DFT results

compound & symmetry & case & method & volume [Å³/atom] & experiment \\
\hline
CoTiSn & P63/mmc & +1% biaxial strain in the (10-10) plane & PET-OMAD-S (machine-learned potential) & 15.2 & unstrained CoTiSn (F-43m): volume = 18.08 Å³/atom (diffraction) \\
trigonal K3Sb2Cl9 & P321 & - & r²SCAN & 32.3 & - \\
TaSTe & R3m & - & r2SCAN+D3(BJ) & 23.2 & - \\
NaTl2Bi & Fm-3m & - & GGA-PBEsol & 29.4 & - \\
trigonal In8Te2Se3S3 & P3m1 & - & revPBE+D3(BJ) & 29.0 & - \\
rhombohedral AgCuTa2O6 & R32 & uniaxially strained by +0.5% along [0001] & PET-OMat-S (machine-learned potential) & 11.8 & - \\
V2MnNi3Ga2 & Pn-3m & - & GGA-PBE & 12.1 & - \\
monoclinic WVSn2S8 & C2/m & uniaxially strained by -0.75% along [010] & PET-OMAD-S (machine-learned potential) & 21.4 & - \\
ScNbFe4 & F-43m & - & GGA-PBE & 13.6 & - \\
orthorhombic Ba2ZrTiO6 & Pmm2 & external pressure of 3 GPa & GGA-PBEsol & 13.6 & - \\
cubic InB3P4 & P-43m & - & SCAN & 14.7 & - \\
hexagonal TiClF & P6_3/mmc & - & GGA-PBEsol & 19.2 & - \\